Zr<sub>3</sub>HfN<sub>4</sub> (C2/m), +1.6% uniaxial deformation along [010] by r²SCAN => V/N 12.0 A^3/atom
Ru5Co (P-3m1) by SevenNet-l3i5 (machine-learned potential) => V/N 13.5 A^3/atom
ZrPdSi2 (Pmn21), +1% uniaxial strain along [001] by PET-MAD-S 1.6 (machine-learned potential) => V/N 15.7 A^3/atom
bcc tantalum by r²SCAN+D3(BJ) => V/N 17.8 A^3/atom [experimental value: volume 18.01 Å³/atom (diffraction)]